Computed values

AcInGe [Imma]; DFT (r2SCAN); volume per atom 28.9 Å3/atom
Li$_3$PO$_4$ [P6$_3$mc]; r2SCAN+rVV10; volume per atom 9.5 Å3/atom; vs observed: Li3PO4 (Pnma): volume = 9.85 Å³/atom (diffraction)
Na5TeCl3 [Cm]; r2SCAN+rVV10; volume per atom 27.1 Å3/atom
Rb$_2$LiAlCl$_6$ [Fm$\bar{3}$m]; r2SCAN+rVV10; volume per atom 23.4 Å3/atom